First-principles data

r²SCAN+rVV10 gives ordered K₀.₅Na₀.₅BiSe₂ (space group P2/m) a net magnetic moment of 0.00 μB per atom.
HSE06 gives SnWO₄ (space group C2/c) a calculated band gap of 3.75 eV. As measured, SnWO4 (β, P213) has a band gap of 2.7 eV (approximate).
r2SCAN predicts that CuTi₅Te₁₀ (space group Cm) (remark: the magnetic order is undecided) has a largest atomic moment of 0.29 μB, a magnetisation of 0.03 T, a size of the spin polarisation at Fermi level of 55 % and a lead of parallel spins over the best other order of -1.3 meV per magnetic atom.
r2SCAN predicts that NaCaSbO₄ (space group Pbcn) has a formation energy of -2.23 eV per atom.
r2SCAN predicts that Ba₂Ag₂ZnO₂Se₂ (space group Cmce) has a formation energy of -1.61 eV per atom.
G0W0 with spin-orbit coupling predicts that BaLaZr₂AsO₅ (space group P4/nmm) has a calculated band gap of 2.12 eV.
r²SCAN+rVV10 predicts that K₂SeS₄ (space group C2) has a volume of 31.4 Å³ per atom.
r2SCAN gives portlandite Ca(OH)₂ a net magnetic moment of 0.00 μB per atom.
r²SCAN+U predicts that MnTiO4 (space group P4/m) has a shear modulus of 48 GPa and a Young's modulus of 129 GPa.
PBEsol predicts that CuAg₁₇Zn₁₂Al₆ (space group Pm) has a shear modulus of 31 GPa and a Young's modulus of 85 GPa.
r2SCAN predicts that TiRu₄Si₃(211) surface (space group Im3̄m) (slab: large) has an adsorption energy of C by r2SCAN of 2.08 eV, an adsorption energy of O by r2SCAN of -1.12 eV and an adsorption energy of C less that of O by r2SCAN of 3.21 eV.
r2SCAN gives MgRh₂Ga(0001) surface (space group P6₃/mmc) a work function of 3.57 eV.
G₀W₀@r²SCAN gives Ga₃BN₄ (space group Cm) a calculated band gap by G0W0 of 3.99 eV.
r2SCAN predicts that Ti4MoCo3 (space group P4/mmm) has a formation energy of -0.30 eV per atom.
r²SCAN+rVV10 gives ReI₃ (space group C2/m) a bulk modulus of 11 GPa.
an estimate of Ce³⁺'s light (r²SCAN+U ΔSCF and a learned potential's force constants, scaled to measurement) gives CaSc2O4 (space group Pnma) an estimated energy of Ce³⁺'s 5d-4f emission of 2.26 eV.
r2SCAN gives NdNb₃O₉ (space group Pna2₁) a bulk modulus of 177 GPa.
RPBE predicts that Sm₂Ru₂Sn(111̄) surface (space group C2/c) has an adsorption energy of N by RPBE of -0.73 eV.
PBEsol predicts that Cs₂In₂Sb₂As (space group P2₁/c) has a net magnetic moment of 0.00 μB per atom.
r²SCAN+rVV10 gives NiB₃₆N₃₆(001) surface (space group C2/m) (spin-unpolarized) an ionization potential of 4.28 eV.
r2SCAN predicts that interstitial H in Mo₃ReSi₈ (space group P4/mmm) has a binding energy of one added H atom of -1.78 eV, a volume that one added H atom takes up of 3.8 Å³ and a change of the cell's net moment with one H atom added of 0.00 μB.
a learned potential (on structures that it relaxed and DFT didn't) gives MgAg₇BeIn₂₃As₁₆Se₁₆ (space group P1) (ion: Ag, by: vacancy, directions: 1) a migration barrier for Ag by vacancies along the easiest path, by a learned potential of 0.88 eV.
HSE06 predicts that In3Al5O12 (space group Ia-3d) has a calculated band gap of 4.22 eV.
r²SCAN+rVV10 predicts that Tl₅Bi₃O (space group I4/mcm) has a density of 10.75 g/cm³, an energy above competing phases of 146 meV/atom, a cohesive energy of 2.60 eV/atom and a states at Fermi level of 0.54 per eV per atom.